| Formula | Symmetry | Case | experiment | Functional | Remark | Result |
|---|---|---|---|---|---|---|
| GeSi$_{4}$C$_{2}$ | Cm, No. 8 | As atom occupying a Si lattice site (site 5 of 8), substituted fraction x = 1/24 | - | r2SCAN | - | density of electronic states g(E) within roughly 0.4 eV on either side of the Fermi level 0.171 states/eV per atom |
| MnP-type palladium monosilicide | Pnma, No. 62 | Mn atom occupying a Pd lattice site, substituted fraction x = 1/16 | - | PBEsol | - | density of electronic states g(E) within roughly 0.4 eV on either side of the Fermi level 0.276 states/eV per atom |
| Pt2PdTe6 | P-31m | (11-20) surface, 10.5 Å film | - | r2SCAN | - | density of electronic states g(E) within roughly 0.2 eV on either side of the Fermi level 0.458 states/eV per atom |
| Hf$_{5}$S$_{6}$Se$_{2}$Te$_{2}$ | Cm, No. 8 | vanadium atom occupying a Hf lattice site (next to 4 S, 1 Se and 1 Te), substituted fraction x = 1/10 | - | vdW-DF2 | doubtful: the moment doesn't fit the electron count, so bands are partly filled on this k-mesh | net spin magnetic moment per cell 2 μ_B; maximum local spin moment 1.735 μ_B |
| La2Co3RhPt6 | C2/m | - | - | r2SCAN | not the ground state | mass per unit volume 13.53 g cm⁻³; average distance from each atom to its closest neighbor 2.661 Å; unit-cell parameter a 10.81 Å; unit-cell parameter b 8.636 Å; c-axis length 5.111 Å; β (conventional cell) 117.3 ° |
| CsPbBr3 | Cmcm | - | - | HSE06 | - | calculated energy gap 3.6 eV |
| Ta2GaC MAX phase | P63/mmc | Cr substituting for Ta, 1 in 16 | - | HSE12 | - | density of electronic states g(E) within roughly 0.4 eV on either side of the Fermi level 0.257 states/eV per atom |
| rock-salt indium phosphide | Fm$\bar{3}$m, No. 225 | Sc atom occupying an In lattice site, substituted fraction x = 1/16 | - | PBEsol | - | energy of substitution -2.3 eV |
| (010)-oriented Y$_{5}$ScN$_{6}$ surface | C2/m, No. 12 | film thickness 15.3 Å | - | PBEsol | - | surface formation energy 2.3 J/m2 |
| Gd$_{6}$BiO$_{12}$ | R$\bar{3}$, No. 148 | neutral O monovacancy (next to 1 Bi), 38 atoms/cell | - | HISS | - | net spin magnetic moment per cell 84 μ_B; maximum local spin moment 6.927 μ_B |
| Sr$_{2}$In | I4/mmm, No. 139 | neutral In monovacancy, 27-atom cell, In-rich growth conditions | - | PET-MAD-S 1.6 (machine-learned potential) | - | E$_{form}$ 1.4 eV |
| Tl$_{2}$MnCl$_{2}$Br$_{4}$ | I4/mmm, No. 139 | - | - | PBEsol | - | maximum local spin moment 2.789 μ_B |
| Zr$_{3}$Re$_{8}$Al | P3m1, No. 156 | - | - | PBEsol | - | calculated energy gap 0.0 eV |
| Sr$_{2}$CaCu$_{3}$O$_{6}$ | C2/m, No. 12 | - | - | GAM | - | density of electronic states g(E) within roughly 0.4 eV on either side of the Fermi level 0.291 states/eV per atom; mixing energy relative to SrCuO$_{2}$ and CaCuO$_{2}$ in the P4/mmm structure 7.639 meV per atom |
| CdZrF6 | Fm-3m | neutral F interstitial, 32-atom cell, from the pure elements | - | r2SCAN+D3(BJ) | - | E$_{form}$ 1.3 eV |
| bismuth sulfobromide | P2$_{1}$/m, No. 11 | neutral S monovacancy, 24 atoms/cell | undoped BiSBr (Pnma): band gap 1.95 eV (experimental value quoted from Springer Materials) | HSE06+D3(BJ) | - | calculated largest energy gap near the Fermi level 1.803 eV; calculated highest occupied to lowest unoccupied eigenvalue gap 1.803 eV |
| L12 VCo$_{3}$ | - | - | - | WC | - | density of electronic states g(E) within roughly 0.4 eV on either side of the Fermi level 1.010 states/eV per atom |
| MgZnHf$_{2}$N$_{4}$ | C2, No. 5 | - | - | PBEsol | doubtful: it relaxed to a cell whose proportions differ from the given one's by over 8% | median of the optical transition energies 6.029 eV; mixing energy relative to ZnHfN$_{2}$ and MgHfN$_{2}$ in the I$\bar{4}$2d structure 1.496 meV per atom |
| CuZnAs | Cmc2$_{1}$, No. 36 | Si atom occupying an As lattice site, substituted fraction x = 1/8 | - | r2SCAN+D3(BJ)-ATM | - | density of electronic states g(E) within roughly 0.4 eV on either side of the Fermi level 0.105 states/eV per atom |
| Ga$_{3}$Al$_{3}$P$_{4}$As$_{2}$ | P$\bar{4}$m2, No. 115 | - | - | PBEsol | - | calculated largest energy gap near the Fermi level 1.287 eV; calculated highest occupied to lowest unoccupied eigenvalue gap 1.287 eV |
| Mg$_{2}$Pt$_{4}$AlSi$_{3}$ | P$\bar{4}$m2, No. 115 | neutral Pt-on-Si antisite defect (8-fold site), 40 atoms/cell | - | r2SCAN | - | mean outward relaxation of the nearest neighbours around the defect 0.162 Å; largest displacement of a host atom 0.465 Å |
| EuCl2 | Pnma | (010) surface, 4.4 Å film | - | r2SCAN | - | VBM depth below vacuum 3.9 eV |
| La$_{2}$Fe$_{2}$GeSi | P4mm, No. 99 | Sn atom occupying a Si lattice site, substituted fraction x = 1/4 | - | HSE06 | doubtful: it includes the strain energy of another functional's geometry | energy of substitution 1.0 eV |
| (10$\bar{1}$0)-oriented YAgAl surface | P$\bar{6}$2m, No. 189 | film thickness 6.2 Å | - | PBEsol | - | workfunction 3.1 eV |
| SbSeCl | R-3m | sheet, 3 layers | - | HSE06+D3 | doubtful | VBM depth below vacuum 6.8 eV |
| (11$\bar{2}$0)-oriented C40 titanium disilicide surface | P6$_{2}$22, No. 180 | film thickness 6.2 Å | TiSi2 (Fddd): work function 3.95 eV | HSE06 | - | workfunction 4.1 eV |
| (100)-oriented Pb$_{2}$HgS$_{3}$ surface | C2/m, No. 12 | film thickness 12.0 Å | - | PBEsol | - | surface formation energy 0.3 J/m2 |
| LaScAl2 | P4/mmm | - | - | r2SCAN | - | unit-cell parameter a 3.586 Å; c-axis length 7.245 Å; mass per unit volume 4.239 g cm⁻³; average distance from each atom to its closest neighbor 3.033 Å; closest atom–atom distance 2.938 Å |
| RbPt$_{2}$S$_{3}$ | R$\bar{3}$m, No. 166 | Co atom occupying a Pt lattice site (6-fold site), substituted fraction x = 1/8 | - | HSE06 | doubtful: it includes the strain energy of another functional's geometry | energy of substitution 1.1 eV |
| monoclinic W2ReS3Se3 | No. 8 | - | - | rVV10 | - | atomic volume 20 A^3/atom |
| Pd$_{3}$PtSi$_{8}$ | C2/m, No. 12 | - | - | AM05 | doubtful: it includes the strain energy of another functional's geometry | mixing energy relative to PtSi$_{2}$ and PdSi$_{2}$ in the Pnnm structure 0.099 meV per atom |
| Mg2PdO4 | Imma | Ca substituting for Mg (6-fold site), 1 in 16 | - | HSE06 | - | calculated largest energy gap near the Fermi level 2.339 eV; calculated highest occupied to lowest unoccupied eigenvalue gap 2.339 eV |